DFT results

[LDA] cerium nickel borocarbide (I4/mmm, #139): calculated electronic band gap = 0.0 eV [expt.: band gap 0 eV (a metal, no gap)]
[PBEsol] CdZn2Se2S (Cc, #9): isotropic aggregate VP = 4.314 km/s, vt (polycrystal) = 2.177 km/s, Debye temperature (elastic) = 255.4 K
[LAK] Hf2CB (I41/amd): cell volume per atom = 13 A^3/atom
[r²SCAN] LuScAl4S8 (C2/m), on the lattice of LuScIn4S8: lowest zone-center optical phonon frequency (negative if imaginary) = -43.01 1/cm